DFT results

| Compound | Symmetry | Case | observed | Theory | Remark | Result |
|---|---|---|---|---|---|---|
| Bi₈CoGa₁₅P₈ | C2, No. 5 | - | - | r2SCAN+rVV10 | - | site magnetic moment (max.) 1.86 μ_B; volume magnetization μ0M 0.03 T; absolute spin polarisation at the Fermi level 99 %; energy by which FM order is favored over the best competing order 11 meV per magnetic atom |
| Y6BiO12 | R-3 | - | - | DFT (r2SCAN) | - | site magnetic moment (max.) 0.16 μ_B; volume magnetization μ0M 0.04 T; absolute spin polarisation at the Fermi level 100 %; energy by which FM order is favored over the best competing order 14 meV per magnetic atom |
| O₅Sr₃Zr | I4/mcm, No. 140 | - | - | hybrid DFT (HSE06) | - | calculated band-gap energy 4.1 eV |
| Gd5Pb3 | P63/mcm | - | - | r2SCAN+rVV10 | - | average energy of a set of vacancies 1.91 eV |
| Ti3NiZn2 | P4/mmm | - | - | r2SCAN+rVV10 | - | magnetic moment per atom 0.2 μB per atom |
| Al₄CuPt | P4/mmm, No. 123 | - | - | DFT (r2SCAN) | - | G 51 GPa; Young's modulus E 135 GPa |
| O₁₆PbTi₇ (001) | P1, No. 1 | - | - | DFT (r2SCAN) | - | surface energy per unit area 1.0 J m-2 |
| NZr₂ (101) | P4₂/mnm, No. 136 | - | - | DFT (PBEsol) | - | work function φ 3.1 eV |
| Cs₃Ir₂O₈ | R3̄m, No. 166 | - | - | DFT (r2SCAN) | the magnetic order is undecided | site magnetic moment (max.) 0.43 μ_B; volume magnetization μ0M 0.13 T; absolute spin polarisation at the Fermi level 100 %; energy by which FM order is favored over the best competing order 3 meV per magnetic atom |
| Ir₂Nd (210) | Fd3̄m, No. 227 | - | - | DFT (PBEsol) | - | work function φ 3.7 eV |
| Nb₈O₁₄Sr | Pbam, No. 55 | - | volume 12.34 Å³/atom (diffraction) | hybrid DFT (HSE06) | - | mean atomic volume 12 Å^3/atom |
| hexagonal close-packed titanium (112̄0) | - | - | Ti (P63/mmc): work function 4.1 eV (polycrystal, preferred literature value) | DFT (r2SCAN) | - | work function φ 3.2 eV |
| Zr5CrSb2 | I4/mcm | - | - | DFT (PBEsol) | - | theoretical density 7.54 g/cm3; decomposition energy (negative if stable) 30 meV/atom; D(EF) 0.85 per eV per atom |
| Ge₄Pd₃ | R3̄m, No. 166 | - | - | DFT (r2SCAN) | - | mean atomic volume 17 Å^3/atom |
| Ba₂NbNpO₆ (100) | C2/m, No. 12 | - | - | DFT (r2SCAN) | - | surface energy per unit area 0.9 J m-2 |
| N₈TaTi₇ | Fm3̄m, No. 225 | B as a dilute alloying solute | - | DFT (PBEsol) | - | solution energy of B on the N site 0.20 eV; heat of solution of boron on the nitrogen sublattice at the solubility limit 1.47 eV; B_N defect relaxation volume ΔV_rel 3.0 Å^3 |